Computed values

r2SCAN predicts that Ga2In2Se3S in Fmm2 has a volume of 25 Å³/atom.

PBEsol gives Ti6WIr5 in Cmmm a volume of 15 Å³/atom.

MACE-MPA-0 (machine-learned potential) predicts that Cd2Rb2OSe2 in C2/m has a volume of 28 Å³/atom.

MACE-MPA-0 (machine-learned potential) predicts that Bi3Sn4In4Sb in P3m1 has a volume of 31 Å³/atom.

rVV10 gives FeC6Sn2N6 in P-3 a volume of 16 Å³/atom.

MACE-MPA-0 (machine-learned potential) predicts that SnPb4Se4Te in Cm has a volume of 31 Å³/atom.

SevenNet-0 (machine-learned potential) gives Hf2TiSi2 in P4/mbm a volume of 17 Å³/atom.

PBEsol predicts that spinel Ni2MnO4 (remark: doubtful) has a volume of 9 Å³/atom.

rev-vdW-DF2 gives BiBr3 in P21/c a volume of 36 Å³/atom. Experiment gives BiBr3 (C2/m) a volume of 36.37 Å³/atom (diffraction).

PBEsol predicts that Mo5V4 in C2/m has a volume of 14 Å³/atom.

HSE03 gives Zn3Ru6VNb2 in Immm a volume of 14 Å³/atom.

r2SCAN gives InKO2 in P63/mmc a volume of 14 Å³/atom.